Calculated properties

monoclinic AcK2LuSe4 (No. 10)
functional: DFT-PBEsol
calculated minimum direct band gap: 1.974 eV

tetragonal Al4Ni5Ti (No. 123), with the lattice vectors of ScNi5Al4
functional: DFT-HSE06
electronic density of states near the Fermi level (within about 0.2 eV): 0.397 states/eV per atom

Ag4SnSb (P4/mmm), +1.5% biaxial strain in the (110) plane, other dimensions held
functional: PET-MAD-S 1.6 (machine-learned potential)
energy difference ΔE with respect to the unstrained lattice: 4.757 meV/atom
average in-plane stress (σxx + σyy)/2 (tensile > 0): 2.397 GPa

orthorhombic MgPtSc (No. 63)
functional: PET-OMat-S (machine-learned potential)
K0: 96 GPa

CdHg3ZnTe5 (R3m)
functional: PBE0
calculated minimum direct band gap: 0.976 eV

orthorhombic MoNi (No. 51), with the lattice vectors of MoIr
functional: MACE-MPA-0 (machine-learned potential)
lowest Γ-point phonon frequency excluding acoustic modes (imaginary reported as negative): 28.12 cm⁻¹

tetragonal AlZnZr (No. 107)
functional: DFT-HSE06
K0: 100 GPa

tetragonal AlMn2V (No. 139)
functional: DFT-r2SCAN
remark: doubtful
electronic density of states near the Fermi level (within about 0.4 eV): 0.434 states/eV per atom
spin polarization near the Fermi level: 16.35 %
maximum phonon frequency at Γ (simulation cell): 338.4 cm⁻¹
largest single-site spin moment (m_max): 3.353 Bohr magnetons
measured: AlMn2V (Fm-3m): ordered moment 1.5 μB (for Mn, give or take 0.3, by neutron diffraction)

tetragonal LiMgRbS2 (No. 119)
functional: DFT (LDA)
hole effective mass mh* harmonically averaged over directions: 1.195 m0

tetragonal NiRh5 (No. 123), -2% [001] uniaxial strain
functional: DFT-r2SCAN
average transverse strain: 0.690 %

Cu3Au-type Pt3Sn, +2% biaxial strain parallel to (001)
functional: DFT-PBEsol
lowest Γ-point phonon frequency excluding acoustic modes (imaginary reported as negative): 73.46 cm⁻¹

tetragonal NbPt3 (No. 139)
functional: LAK
electronic density of states near the Fermi level (within about 0.2 eV): 0.463 states/eV per atom
Fermi velocity averaged over the Fermi surface: 5.018 10⁵ m/s

Ru2CoAl3 (P-3m1)
functional: SevenNet-l3i5 (machine-learned potential)
V/N: 13 A^3/atom

1T-silicon ditelluride, +1% [11-20] uniaxial strain
functional: optB88-vdW
lowest Γ-point phonon frequency excluding acoustic modes (imaginary reported as negative): 79.12 cm⁻¹

orthorhombic As2B3InP2 (No. 38)
functional: DFT-HSE06
remark: doubtful
calculated Eg: 0.5 eV

Bi2SO6 (C2/c)
functional: AM05
remark: doubtful: it includes the strain energy of another functional's geometry
E_form: -1.4 eV/atom

Mg2NiN2 (C2/m), -1.5% biaxial strain in the (001) plane
functional: DFT-r2SCAN
cell length a: 10.26 Å
cell parameter along the b axis: 4.041 Å
unit-cell parameter c: 6.727 Å
density ρ: 3.816 g/cm^3
average nearest-neighbor distance ⟨dNN⟩: 1.915 Å
shortest Ni nearest-neighbour distance: 1.798 Å

rhombohedral Al5AsPSb3 (No. 160)
functional: DFT-PBEsol
remark: without LO-TO splitting
highest phonon wavenumber at q = 0 (without LO–TO splitting): 420 cm⁻¹

trigonal Al2BP3 (No. 156), at a pressure of 6 GPa
functional: TASK
calculated minimum direct band gap: 2.105 eV

trigonal CaMg2O8P2 (No. 147)
functional: DFT-PBEsol
E_form: -2.8 eV/atom

rhombohedral AuIrSe2 (No. 166)
functional: DFT-PBEsol
calculated Eg: 0.5 eV

monoclinic MgPb2SSnTe3 (No. 6)
functional: PET-OMat-S (machine-learned potential)
E_form: -0.5 eV/atom

antifluorite dicalcium germanide
functional: PBEsol on HSE06 bands + spin-orbit coupling
isotropically averaged electron mobility μe at 300 K: 127.1 cm²/(V s)
mean electron mobility in the plane of strain at 300 K: 127.1 cm²/(V s)
electron drift mobility at 300 K, perpendicular to the strain plane: 127.1 cm²/(V s)

tetragonal Ca4CdTe5 (No. 139)
functional: DFT-PBEsol
lowest Γ-point phonon frequency excluding acoustic modes (imaginary reported as negative): -25.86 cm⁻¹